Calculated properties

Task: estimate the DFT (PBE) result for CNbSiV in R3m, No. 160 (under biaxial strain of -1% in the (0001) plane).
Answer: computed E_gap 0.00 eV

Q: What does DFT (PBE) give for CoAs2 in Pnnm?
A: The D_calc is 7.350 g/cm³, the mean nearest-neighbor separation is 2.354 Å, the cell parameter a is 5.116 Å, the cell length b is 5.906 Å, the c-axis lattice parameter is 3.122 Å and the average Co-site bond length (6 nearest neighbors) is 2.367 Å.
Experiment gives it a density of 7.2 g/cm³ (orthorhombic).

Q: What does DFT (r2SCAN) give for ordered In0.5Sc0.5N in P3m1, No. 156?
A: The computed E_gap is 1.85 eV.

Task: estimate the DFT (PBEsol) result for Ga2InSb4Ti in Pmm2, No. 25 (lattice parameters set to InGa2AlSb4 values).
Answer: mean nearest-neighbor separation 2.675 Å and average Ti-site bond length (4 nearest neighbors) 2.681 Å

Task: estimate the PET-OMat-S (machine-learned potential) result for ScYAl2O6 in P-3m1.
Answer: mean atomic volume 11.3 Å³/atom

Q: What does HSE06@PBE give for demicheleite-(Br) (BiBrS)?
A: The computed lowest direct bandgap is 2.762 eV.
Measurements on BiBrS (Pnma) find a smallest direct gap of 2.25 eV (nanostructure, optical absorption).

Q: What does DFT (PBE) give for BiCuSeO in P4/nmm (at 8 GPa) (remark: without LO-TO splitting)?
A: The highest optical phonon frequency at Γ is 435 cm⁻¹.

Q: What does non-SCC DFTB+LJ (tight binding) give for h-BN in P63/mmc (-0.75% biaxial strain in the (0001) plane)?
A: The computed lowest direct bandgap is 3.419 eV.
Experiment gives BN (hexagonal (layered), P63/mmc) a smallest direct gap of 6.42 eV (film, 300 K, photocurrent excitation spectroscopy).

Task: estimate the DFT (PBEsol) result for cubic BaO3Zr (initial space group: Pm-3m) (remark: without LO-TO splitting).
Answer: highest optical phonon frequency at Γ 502 cm⁻¹
As measured, it has a highest zone-centre phonon of 516 cm⁻¹ (cubic perovskite, single crystal, infrared reflectivity with Kramers-Kronig analysis).

Q: What does rev-vdW-DF2 give for W2Se3Te in P3m1 (+2.4% uniaxial strain along [1-100], other dimensions held)?
A: The strain energy per atom is 6.398 meV atom⁻¹ and the stress along the uniaxial loading direction (positive for tension) is 3.902 GPa.

Task: estimate the DFT (PBEsol) result for GaN in P-6m2, No. 187.
Answer: D_calc 6.984 g/cm³, mean nearest-neighbor separation 2.156 Å, cell parameter a 2.941 Å, c-axis lattice parameter 2.657 Å and minimum Ga–neighbor distance d_min 2.156 Å
Experiment gives GaN (wurtzite, P63mc) a density of 6.095 g/cm³ (300 K).

Q: What does DFT (PBEsol) give for AsCuS2 in P3m1 (remark: doubtful)?
A: The mean electronic dielectric constant ε∞ is 25.25 and the orientationally averaged refractive index in the long-wavelength limit is 5.025.